ordered Ge0.125Si0.875 in Pm, monoclinic / PBE0@PBE / calculated electronic band gap 1.71 eV
PbGa2O4 in Ama2 / PBE (remark: doubtful) / electron effective mass 0.92 mₑ
HfBa2O4 in I4/mmm, tetragonal / GW (G₀W₀@PBE) / calculated electronic band gap 4.69 eV
ordered In0.75Al0.25P0.5As0.5 in Cm, monoclinic, under biaxial strain of +1% in the (001) plane / vdW-DF-C09 / electron effective mass 0.05 mₑ
PbGeO3 in R32, rhombohedral / PBE / stiffness matrix element C13 84.49 GPa / stiffness matrix element C33 198.3 GPa / stiffness matrix element C44 31.42 GPa
InSb in Cmcm, orthorhombic / optB88-vdW / cell volume per atom 30.3 Å³/atom [experiment: InSb (F-43m): volume 34.12 Å³/atom (diffraction)]
SiO2 in Cc, monoclinic, +3% uniaxial deformation along [010] / PBE / distance from oxygen to the furthest atom in its first coordination sphere 1.627 Å / average Poisson strain -0.087 %
AlVHfC in P-3m1, trigonal, P-3m1 ordered phase, 25% dissimilar pairs / PBE / D_calc 7.715 g/cm3 / average nearest-neighbor distance ⟨dNN⟩ 2.328 Å / lattice constant a 3.118 Å / length of lattice vector c 27.45 Å
Mg3P2 in P-3m1 / PBEsol / cell volume per atom 19.2 Å³/atom [experiment: Mg3P2 (Pn-3m): volume 20.75 Å³/atom (diffraction)]
2H-SiC, (0001) biaxial strain, ε∥ = +2%, ε⊥ = 0 / PBEsol / calculated lowest direct band-gap energy E_dir 3.611 eV [experiment: unstrained SiC (cubic, F-43m): smallest direct gap 6.0 eV (300 K)]
CoPtCu2 in Pmmm / r2SCAN / magnetic moment per atom 0.57 μ_B/atom
AlIn2ScO6 in R3, rhombohedral / PBEsol / polycrystalline shear modulus in the Voigt-Reuss-Hill approximation 79.72 GPa / VRH-averaged elastic modulus E 208.9 GPa / stiffness matrix element C11 324.2 GPa / stiffness matrix element C12 157.0 GPa / stiffness matrix element C13 114.8 GPa